Q: What does r²SCAN give for Al2Os2LaB [P4/mmm, no. 123]?
A: The net moment is 0.00 μB per atom.

Q: What does r2SCAN+rVV10 give for fluorite-type In2Pt?
A: The energy of formation is -0.59 eV per atom.

Task: estimate the GGA-PBE result for Mg3Ga [Pm-3m].
Answer: volume 20.7 Å³ per atom

Task: estimate the r2SCAN+rVV10 result for SnTiZn2O6 [R3, no. 146].
Answer: net moment 0.00 μB per atom

Q: What does HSE06 give for ZnK2O2 [Ibam, no. 72]?
A: The calculated band gap is 3.62 eV.

Q: What does r²SCAN give for ReSr2O3N [Immm, no. 71]?
A: The volume is 13.8 Å³ per atom.

Q: What does r²SCAN give for CsCl-type BePd?
A: The resistivity at 300 K is 10.1 μΩ cm.

Task: estimate the HSE06 result for ThNCl [P4/nmm, no. 129].
Answer: calculated band gap 3.70 eV
Experiment gives ThNCl (P4/nmm) a band gap of 3.79 eV (UV-vis diffuse reflectance).